Simulation summary

Task: estimate the r2SCAN result for tetragonal aluminium niobate (AlNbO4) (P-4m2, No. 115).
Answer: calculated smallest direct gap 2.605 eV

Task: estimate the PBEsol result for cubic ScIn3N4 (P-43m, No. 215) (remark: doubtful).
Answer: mean electronic relative permittivity 7.476 and long-wavelength refractive index (mean over directions) 2.734

Task: estimate the LDA result for delta-niobium mononitride.
Answer: volume 10.3 Å³ per atom
Measurements on NbN (Fm-3m) find a volume of 10.52 Å³/atom (diffraction).

Q: What does PET-OMAD-S+D3(BJ) (machine-learned potential) give for hexagonal tungsten disulphide (WS2) (P63/mmc, No. 194) (+2% strain along the [11-20] axis, no transverse cell relaxation)?
A: The energy relative to the unstrained cell is 5.157 meV/atom and the uniaxial stress, positive in tension is 4.964 GPa.

Task: estimate the LDA result for trigonal Fe3CoPtNi (P3m1, No. 156) ((0001) in-plane biaxial strain of -0.75%).
Answer: lattice constant a 3.932 Å, lattice constant c 4.988 Å, density 11.94 g/cm³, mean distance to the nearest neighbour 2.356 Å, shortest distance from Pt to its first shell of neighbours 2.486 Å and longest distance from Pt to its first shell of neighbours 2.727 Å

Q: What does revPBE give for trigonal Cd3STe2 (P-3m1, No. 164)?
A: The density of states within about 0.2 eV of the Fermi level is 0.260 states/eV per atom.

Task: estimate the SevenNet-0 (machine-learned potential) result for Mg3Al2N4 (C2/c) (+2% biaxial strain in the (100) plane).
Answer: volume 11.2 Å³ per atom

Task: estimate the r2SCAN result for CsCl-type thallium(I) iodide (Pm-3m, No. 221) (remark: without LO-TO splitting).
Answer: highest zone-center phonon frequency 29 cm⁻¹
Experiment gives it a zone-centre TO phonon of 52 cm⁻¹ (CsCl type).

Q: What does PBEsol give for tetragonal hafnium germanate (HfGeO4) (P-4m2, No. 115)?
A: The lowest optical phonon at the zone centre (negative if imaginary) is -69.18 cm⁻¹.

Q: What does LDA give for cubic MnAu (Pm-3m, No. 221)?
A: The density of states within about 0.4 eV of the Fermi level is 0.643 states/eV per atom and the largest spin moment on one atom is 3.479 μB.
In the lab, MnAu (body-centred tetragonal, c/a < 1, P4/mmm) shows an ordered moment of 4.2 μB (for Mn).

Q: What does r2SCAN give for trigonal Ta2NbN3 (P3, No. 143) ([11-20] axis strained uniaxially by -1.6%)?
A: The volume is 11.3 Å³ per atom.

Q: What does PBE+D3(BJ) give for AlGaAsP (Pmm2) (+2.4% biaxial strain in the (010) plane, other dimensions held)?
A: The mean electron effective mass is 0.10 electron masses.

Task: estimate the LDA result for HfTiTa2Nb2C6 (P3m1) (+2.4% uniaxial strain along [0001]).
Answer: volume 10.9 Å³ per atom

Q: What does PET-OMat-S+D3(BJ) (machine-learned potential) give for hexagonal TiGeC2 (P63mc, No. 186) ((0001)-plane biaxial strain: +1.6%, cell clamped out of plane)?
A: The lowest optical phonon at the zone centre (negative if imaginary) is 79.31 cm⁻¹.

Task: estimate the PBE+D3(BJ) result for trigonal Sn3SSe5 (P3m1, No. 156) (-4.5% strain along the [0001] axis, no transverse cell relaxation) (remark: doubtful: the gap is so narrow that the bands may be inverted).
Answer: mean electron effective mass 0.23 electron masses

Q: What does MACE-MPA-0 (machine-learned potential) give for monoclinic CoNi2Cu3Sn2 (Pm, No. 6) ([100] axis strained uniaxially by -3%)?
A: The volume is 13.3 Å³ per atom.